{"compound": "Cd2Os2O7", "space_group": "Fd-3m", "method": "HSE06", "volume [Å³ per atom]": 12.0}
{"compound": "Pb3ZrO5", "space_group": "P-1", "method": "r2SCAN+rVV10", "volume [Å³ per atom]": 17.5}
{"compound": "Cu2Cd(BO3)2", "space_group": "I-42m", "method": "r2SCAN+U", "volume [Å³ per atom]": 11.2, "expt.": "Cu2Cd(BO3)2 (P21/c): volume 10.79 Å³/atom (diffraction)"}
{"compound": "Pt2In2Te5", "space_group": "P-3m1", "method": "r2SCAN+rVV10", "volume [Å³ per atom]": 27.9}